cubic BaCl₂ [Fm3̄m], K_Ba, 25% K doping by DFT-r2SCAN => net spin moment of the cell 0.969 μB, largest spin moment on one atom 0.097 μB
MgZnSe2 [Cm], N substituting for Se (site 3 of 4), 12.5% N by DFT-PBEsol => computed widest gap near the Fermi level 1.654 eV, computed gap between filled and empty levels 0.000 eV
Al2GeSiO7 [Cm] by PBE+D3(BJ) (remark: doubtful: it includes the strain energy of another functional's geometry) => formation energy -2.60 eV per atom
(112̄0) wurtzite BN surface, 3.8 Å thick film by DFT-PBEsol => mean distance to the nearest neighbour 1.458 Å, distance between the film's outermost nuclei 2.526 Å, shortest distance between two atoms 1.415 Å
Ga₄Al₄P₃As₅ [Pm], Si_Ga (site 4 of 4), 1 in every 8 substituted by DFT-PBE (remark: doubtful: it includes the strain energy of another functional's geometry) => substitution energy 1.34 eV
SnSi₃ [P3m1], Ga_Sn, 1 in every 9 substituted by SevenNet-0 (machine-learned potential) => substitution energy -0.38 eV
β-InSe [P63/mmc] by r2SCANh+D4 => computed band gap 1.30 eV; vs experimental value: band gap = 1.34 eV (single crystal, 17 K, optical absorption edge)
TiN [I4/mmm], neutral v_Ti, biaxially strained by +3.6% in the (001) plane, cell of 32 atoms by PBE+D2 => density of states within about 0.4 eV of the Fermi level 0.451 states/eV per atom